Calculated properties

V2Pt3Zn (P4/mmm); r²SCAN; d ln M/d ln V 2.68; B 204 GPa
RaPbZrTiO6 (P4mm); r²SCAN; r2SCAN gap without SOC 1.86 eV
ThGeO4 (I41/a); r²SCAN; V/N 12.8 Å³ per atom; vs observed: ThGeO4 (I41/amd): volume = 14.24 Å³/atom (diffraction)
LaAuAl4 (Cmcm); r²SCAN; reflectivity for light of wavelength 450 nm 61 %; reflectivity for light of wavelength 550 nm 60 %; reflectivity for light of wavelength 633 nm 62 %; reflectivity for light of wavelength 650 nm 62 %